First-principles data

Calculations on a H dopant on an O site (6-fold site) in A-type yttrium oxide (3.7% H doping) with PBEsol yield a total magnetic moment per cell of 0.926 μ_B and a largest local magnetic moment (spin contribution) of 0.085 μ_B.
Calculations on the (110) surface of intermetallic AuCu3 in Pmmm (8.6 Å thick film) with PBEsol yield a surface formation energy of 1.4 J m⁻².
With PBEsol, we obtain for Mg3RuPd2In2Ge in Amm2 an incompressibility of 100 GPa.
With HSE06, we obtain for a (110) film of Ti2TaBi (about 12 Å thick, with As for the outermost Bi) a WF of 4.1 eV.
Calculations on As2Sb2TeSe2 in Pm with rVV10 yield a heat of formation of -0.1 eV per atom.
Calculations on a Rh dopant on a Zr site in baddeleyite (zirconia) (substitution level 1/8) with MACE-MPA-0 (machine-learned potential) yield a substitution energy E_sub of 9.0 eV.
Calculations on the (001) surface of calcium chromium oxide (CaCrO3) in Pnma (5.2 Å thick film) with vdW-DF-C09 (remark: not the ground state) yield a computed bandgap energy of 0.0 eV.
Calculations on Ti7Rh in Immm with MACE-MPA-0 (machine-learned potential) yield an average volume per atom of 16 Å^3/atom.
With HSE12s, we obtain for Ti2CSn in C2/m an average volume per atom of 15 Å^3/atom.
With HSE06, we obtain for palladium copper oxide (Pd3CuO6) in R3 a density of states within about 0.4 eV of the Fermi energy of 0.329 states/eV per atom.
With PBEsol, we obtain for a neutral Tl interstitial in YTlGeBr6 in P312 (27-atom cell) (remark: doubtful: the moment doesn't fit the electron count, so bands are partly filled on this k-mesh) a total magnetic moment per cell of 0.750 μ_B and a largest local magnetic moment (spin contribution) of 0.134 μ_B.
Experimentally, undoped AgAlTe2 (chalcopyrite, I-42d) has a band gap of 2.27 eV (300 K). Calculations on a Ga dopant on an Al site in silver aluminum telluride (AgAlTe2) in I-42d (substitution level 1/8) with B3LYP yield a computed largest spacing between adjacent energy levels near the Fermi level of 1.997 eV and a computed HOMO-LUMO gap of 1.997 eV.
With PBEsol, we obtain for the (100) surface of Nb2CN in Imm2 (7.4 Å thick film) a WF of 4.0 eV.
With r2SCAN+rVV10, we obtain for a neutral S vacancy in Ba3In2O4S2 in I4/mmm (33 atoms per supercell, pure elements as reference) an E_f of 2.9 eV.
With HSE06, we obtain for a K dopant on a Sr site in BaSrNCl in R3m (substitution level 1/7) a computed largest spacing between adjacent energy levels near the Fermi level of 1.974 eV, a computed HOMO-LUMO gap of 0.219 eV, a total magnetic moment per cell of 1 μ_B and a largest local magnetic moment (spin contribution) of 0.233 μ_B.
Experiment gives bulk YTaN2O (alloy, Pnma) a band gap of 2.1 eV (diffuse reflectance). With HSE06, we obtain for the (010) surface of YTaN2O in Pmc21 (18.4 Å thick film) a computed bandgap energy of 3.3 eV.
Calculations on intermetallic NiIn3 in P42/mnm with LDA yield a computed bandgap energy of 0.0 eV.
Calculations on a (11-20)-oriented film of lead telluride (PbTe) (about 11 Å thick, with mercury in place of the outermost lead) with r2SCAN yield an ionization energy of 5.0 eV.
Calculations on the (100) surface of samarium oxybromide (SmOBr) in P4/nmm (3.9 Å thick film) with PBEsol yield a density of states within about 0.2 eV of the Fermi energy of 2.246 states/eV per atom, a spin polarisation of the electronic states near the Fermi level of 100 % and a largest local magnetic moment (spin contribution) of 4.970 μ_B.
With HSE06, we obtain for cesium lead iodide dibromide (CsPbIBr2) in Pmn21 a ⟨d_NN⟩ for I of 3.156 Å.
With r2SCAN, we obtain for the (010) surface of lithium platinate (Li2PtO3) in C2/m (13.5 Å thick film) a WF of 5.3 eV.
With MACE-MPA-0 (machine-learned potential), we obtain for an Au dopant on a Cu site (site 1 of 2) in Cu3AsS4 in I-42m (substitution level 1/12) a substitution energy E_sub of 1.0 eV.
With TM, we obtain for a neutral Hf vacancy (site 2 of 2) in Hf3TaFe4 in P4/mmm (32-atom cell, from the pure elements) (remark: doubtful: it includes the strain energy of another functional's geometry) an E_f of 4.7 eV.
Calculations on AgCd2GaO4 in Aem2 with SCAN+rVV10 (remark: doubtful: it includes the strain energy of another functional's geometry) yield a heat of formation of -1.2 eV per atom.
Calculations on francium nickel telluride (Fr2Ni3Te4) in Fmmm with r2SCAN+rVV10 yield a heat of formation of -0.5 eV per atom.
Calculations on Sr substituting for K in KNaRu2O6 in C2/c (1 in 4) with PBEsol+DMFT (remark: not the ground state) yield a largest screened d-shell local moment in the paramagnetic phase of 0.760 μ_B and a maximum instantaneous local moment of a d shell of 1.581 μ_B.
With HSE06, we obtain for a neutral interstitial O atom in intermetallic SrZn3Ga in I4mm (25 atoms per supercell, pure elements as reference) (remark: doubtful: it includes the strain energy of another functional's geometry) an E_f of -2.6 eV.
With LDA, we obtain for a Nb dopant on a Ta site in intermetallic Ta2Co in I4/mcm (substitution level 1/16) a density of states within about 0.4 eV of the Fermi energy of 0.940 states/eV per atom.
With HSE06, we obtain for lanthanum copper oxide (La3CuO6) in P2/m a computed E_g (direct) of 2.667 eV.
With LAK, we obtain for barium strontium tantalum nitride (Ba3Sr3Ta2N6) in Pm (remark: doubtful) a hole effective mass m_h* harmonically averaged over directions of 1.393 m₀.
Calculations on intermetallic CrMn2Ni in Fm-3m with r2SCAN (remark: doubtful; without LO-TO splitting) yield a highest Γ-point phonon frequency of 274 cm-1.
As measured, Au (Fm-3m) has a mean surface energy of 1.41 J/m² (at melting point, in vacuum, zero creep). With HISS, we obtain for the (311) surface of Au in Im-3m (9.3 Å film) (remark: doubtful: it includes the strain energy of another functional's geometry) a surface formation energy of 1.0 J m⁻².